WMoSe$_{4}$ (space group P$\bar{6}$m2), +2% biaxial strain parallel to (0001); GW (G0W0 from LDA); calculated band gap 1.0 eV [lab value: Mo0.5W0.5Se2 (monolayer, P63/mmc): optical gap 1.63 eV (monolayer, 12 K, photoluminescence)]
GeBiSbTe4 (space group R-3m), -1% uniaxial strain along [1-100]; r2SCAN+rVV10; calculated band gap 0.5 eV [lab value: unstrained GeBiSbTe4 (trigonal, R-3m): band gap 0.2 eV]
Ga$_{2}$Al$_{2}$GeO$_{8}$ (space group C2/m), +1% [010] uniaxial strain; DFT-PBEsol; calculated band gap 2.9 eV
cubic LAO (space group Pm$\bar{3}$m); DFT-HSE06; calculated band gap 4.9 eV [lab value: LaAlO3 (perovskite, R-3c): band gap 5.6 eV]